Computed values

PET-OMat-S (machine-learned potential) gives AsIrSr (P6_3/mmc) a volume of 23.9 Å³ per atom. r2SCAN gives La2ZnGa3Al4 (P-4m2) a volume of 20.3 Å³ per atom. rVV10 gives F2O6P2Ti (P-3) a volume of 13.2 Å³ per atom. r2SCAN predicts that MgCdSn2P2As2 (P1) (-1.5% uniaxial strain along [100]) has a volume of 26.5 Å³ per atom. SevenNet-0 (machine-learned potential) predicts that Ti2RuCu (P4/mmm) has a volume of 14.7 Å³ per atom. rev-vdW-DF2 predicts that skippenite (Bi2Se2Te) (R-3m) has a volume of 30.8 Å³ per atom. In the lab, it shows a volume of 29.43 Å³/atom (diffraction). r2SCAN+SOC predicts that AgHg2InS4 (I-42m) (+2% uniaxial strain along [001]) has a volume of 25.2 Å³ per atom. PET-OMat-S (machine-learned potential) gives RbNaAg2Se2Te4 (C2) a volume of 33.1 Å³ per atom.